Task: estimate the LAK result for orthorhombic LiFePO4 (Pnma).
Answer: site-resolved spin magnetic moment of Fe 3.44 Bohr magnetons
Measurements on it find an ordered moment of 3.93 μB (olivine, single crystal, for Fe, 10 K, single-crystal neutron diffraction).

Task: estimate the rev-vdW-DF2 result for monoclinic Tl2CeP2S7 (P21/c).
Answer: unit-cell edge length a 9.230 Å, b-axis lattice constant 6.722 Å, unit-cell parameter c 20.470 Å and lattice parameter β 108.00 degrees

Task: estimate the BEEF-vdW result for hexagonal Hg3AsS4Cl (P63mc).
Answer: unit-cell edge length a 7.643 Å and unit-cell parameter c 9.870 Å
Experiment gives it a = 7.45, c = 9.022 Å (single crystal, 293 K, single-crystal X-ray diffraction).

Task: estimate the BLYP result for orthorhombic Ca2CuO3 (Immm).
Answer: shear modulus of a randomly oriented polycrystal 55.4 GPa, effective isotropic Young modulus Y 141 GPa, isotropic Poisson's ratio 0.276, elastic tensor component C11 167 GPa, elastic tensor component C12 26.2 GPa and elastic tensor component C13 43.3 GPa

Task: estimate the r²SCAN+rVV10 result for Heusler Pd2ZrAl (Fm-3m).
Answer: atomic volume 16.4 Å³ per atom

Task: estimate the vdW-DF-cx result for KSb5S8 (Pc).
Answer: atomic volume 25.0 Å³ per atom

Q: What does DFT (PBE) give for RbSc(SeO3)2 (P63mc)?
A: The atomic volume is 17.9 Å³ per atom.
In experiments on it, the volume is 16.57 Å³/atom (298 K, diffraction).

Q: What does LAK give for CdI2-type MgI2?
A: The unit-cell edge length a is 4.223 Å and the unit-cell parameter c is 7.014 Å.
In experiments on it, a = 4.14 Å (CdI2 type).

Q: What does r²SCAN+D4, with HSE06's ε∞ give for spinel CdCr2O4 (Fd-3m)?
A: The static dielectric constant κ is 9.8.

Task: estimate the r²SCAN+D4 result for AlB2-type TiB2 (P6/mmm).
Answer: formation energy -1.16 eV/atom
In the lab, TiB2 (P6/mmm) shows a formation enthalpy of -70 kcal/mol, or -1.01 eV/atom (hexagonal).

Q: What does PBEsol, at 300 K with vibrations, on the crystal relaxed again in that give for orthorhombic Al2SiO4(OH)2 (Pnma)?
A: The atomic volume is 8.2 Å³ per atom.

Task: estimate the r²SCAN+rVV10 result for cubic Sr(NO3)2 (Pa-3).
Answer: energy of cohesion 4.41 eV/atom